{"formula": "Lu₅CSe₄", "sg": "I4/m", "xc": "BLYP", "density of states within about 0.2 eV of the Fermi level [states/eV per atom]": 0.487}
{"formula": "YIrFeB₂", "sg": "I4̄m2", "xc": "MACE-MPA-0 (machine-learned potential)", "volume [Å³ per atom]": 13.4}
{"formula": "Sc₄Pt₃Zn", "sg": "P4/mmm", "case": "-1.6% biaxial strain in the (001) plane", "xc": "r²SCAN", "volume [Å³ per atom]": 17.6}
{"formula": "GaPd6Te", "sg": "P4/mmm", "xc": "HSE", "elastic constant C33 [GPa]": 205.9, "elastic constant C44 [GPa]": 54.11, "Poisson's ratio (Hill average)": 0.365, "longitudinal speed of sound in a polycrystal [km/s]": 4.461, "transverse speed of sound in a polycrystal [km/s]": 2.054, "elastic Debye temperature [K]": 275.9}
{"formula": "C₁₈H₁₀Te₂", "sg": "P2₁/c", "xc": "DD-PBE0", "calculated band gap [eV]": 3.34}
{"formula": "InB₃P₃As", "sg": "Cm", "case": "at 4 GPa", "xc": "r²SCAN", "lattice constant a [Å]": 12.88, "lattice constant b [Å]": 3.402, "lattice constant c [Å]": 6.058, "density [g/cm³]": 4.388, "mean distance to the nearest neighbour [Å]": 2.051, "shortest distance from B to its first shell of neighbours [Å]": 1.940}
{"formula": "Zr₂TiRh₃", "sg": "Immm", "xc": "r²SCAN", "formation energy [eV per atom]": -0.89}
{"formula": "MgMnF6", "sg": "Fm-3m", "case": "spins up-down-up-down", "xc": "HSE", "calculated band gap [eV]": 5.00}
{"formula": "Li₂In₂Te₃S", "sg": "C2", "xc": "PET-OMAD-S (machine-learned potential)", "bulk modulus [GPa]": 28}
{"formula": "InN", "sg": "P42/mnm", "case": "-1% biaxial strain in the (001) plane", "experiment": "unstrained InN (P63mc): volume = 15.39 Å³/atom (diffraction)", "xc": "GGA-PBEsol", "volume [Å³ per atom]": 16.0}
{"formula": "As₂S₂Se", "sg": "R3̄m", "case": "on the lattice of Sc2S2Se", "xc": "DFT-LDA", "mean electron effective mass [electron masses]": 0.15}
{"formula": "Ti₂Rh", "sg": "I4/mmm", "xc": "HSE", "remark": "doubtful: it includes the strain energy of another functional's geometry", "formation energy [eV per atom]": -0.77}